Computed values

ThPd2H2 [P6/mmm, #191], on the lattice of ThNi2H2
functional: SevenNet-0 (machine-learned potential)
remark: without LO-TO splitting
highest optical phonon frequency at Γ: 1322 cm^-1

MoS2 (molybdenum(IV) sulfide), 2D sheet, +1.2% biaxial strain in its plane
functional: DFT (PBEsol)
remark: without LO-TO splitting
highest optical phonon frequency at Γ: 467 cm^-1

rock-salt magnesia, +1.2% biaxial strain in the (111) plane
functional: DFT (PBE)
remark: without LO-TO splitting
highest optical phonon frequency at Γ: 354 cm^-1
experiment: unstrained MgO (rocksalt, Fm-3m): highest zone-centre phonon = 396 cm⁻¹ (single crystal, 300 K, infrared spectroscopic ellipsometry)

CuInSe2 (copper indium diselenide) [P-4m2, #115], +1% uniaxial strain along [001]
functional: PET-OMat-S (machine-learned potential)
remark: without LO-TO splitting
highest optical phonon frequency at Γ: 198 cm^-1
experiment: unstrained CuInSe2 (I-42d): highest zone-centre phonon = 212 cm⁻¹ (unpolarised far-infrared reflectivity)

RbLaHf2O6 [P4/mmm, #123]
functional: SevenNet-l3i5 (machine-learned potential)
remark: without LO-TO splitting
highest optical phonon frequency at Γ: 742 cm^-1

Sn2ZrHfO6 [R3m, #160]
functional: DFT (PBEsol)
remark: without LO-TO splitting
highest optical phonon frequency at Γ: 784 cm^-1

Mo3Te [Fm-3m, #225]
functional: PET-OMat-S (machine-learned potential)
remark: without LO-TO splitting
highest optical phonon frequency at Γ: 182 cm^-1

PdNi3SiGe3 [Pm, #6]
functional: MACE-MPA-0 (machine-learned potential)
remark: without LO-TO splitting
highest optical phonon frequency at Γ: 327 cm^-1

fluorite-type SrCl2 [Fm-3m], -2% biaxial strain in the (001) plane
functional: DFT (PBEsol)
remark: without LO-TO splitting
highest optical phonon frequency at Γ: 196 cm^-1

Li3As [Fm-3m]
functional: optB88-vdW
remark: without LO-TO splitting
highest optical phonon frequency at Γ: 371 cm^-1

Cd2AsCl [P3m1, #156]
functional: DFT (PBE)
remark: without LO-TO splitting
highest optical phonon frequency at Γ: 199 cm^-1

ScP [F-43m]
functional: PET-MAD-S 1.6+D3(BJ) (machine-learned potential)
remark: without LO-TO splitting
highest optical phonon frequency at Γ: 330 cm^-1

wurtzite gallium(III) nitride, +1.5% biaxial strain in the (11-20) plane
functional: PBE+D3
remark: without LO-TO splitting
highest optical phonon frequency at Γ: 648 cm^-1
experiment: unstrained GaN (P63mc): highest zone-centre phonon = 692 cm⁻¹ (300 K, inelastic x-ray scattering)

PbAl2HfO6 [Imm2]
functional: MACE-MPA-0 (machine-learned potential)
remark: without LO-TO splitting
highest optical phonon frequency at Γ: 733 cm^-1

La2PN [P4/mmm]
functional: PET-OMat-S (machine-learned potential)
remark: without LO-TO splitting
highest optical phonon frequency at Γ: 262 cm^-1

Cs2TiCl6 (cesium hexachlorotitanate) [Fm-3m, #225]
functional: DFT (PBEsol)
remark: without LO-TO splitting
highest optical phonon frequency at Γ: 326 cm^-1

TiWO5 [I4mm]
functional: PET-MAD-S 1.6 (machine-learned potential)
remark: without LO-TO splitting
highest optical phonon frequency at Γ: 1023 cm^-1

Al3P2As [P3m1, #156], on the lattice of Ga3P2As
functional: PBE+D3
remark: without LO-TO splitting
highest optical phonon frequency at Γ: 436 cm^-1

MgGeN2 [R3m]
functional: DFT (PBE)
remark: without LO-TO splitting
highest optical phonon frequency at Γ: 794 cm^-1

Bi2Te2Se, 2D sheet
functional: PET-OMat-S+D3(BJ) (machine-learned potential)
remark: without LO-TO splitting
highest optical phonon frequency at Γ: 166 cm^-1

Pb2HfZrO6 [I4mm, #107]
functional: MACE-MPA-0+D3(BJ) (machine-learned potential)
remark: without LO-TO splitting
highest optical phonon frequency at Γ: 789 cm^-1

LuTe (lutetium monotelluride) [Fm-3m, #225], on the lattice of LaTe
functional: DFT (PBE)
remark: without LO-TO splitting
highest optical phonon frequency at Γ: 92 cm^-1

TiPtSi [Pnma, #62]
functional: PET-OMAD-S (machine-learned potential)
remark: without LO-TO splitting
highest optical phonon frequency at Γ: 436 cm^-1

NaSr2SiI [P4mm, #99], -1% uniaxial strain along [001]
functional: DFT (PBEsol)
remark: without LO-TO splitting
highest optical phonon frequency at Γ: 292 cm^-1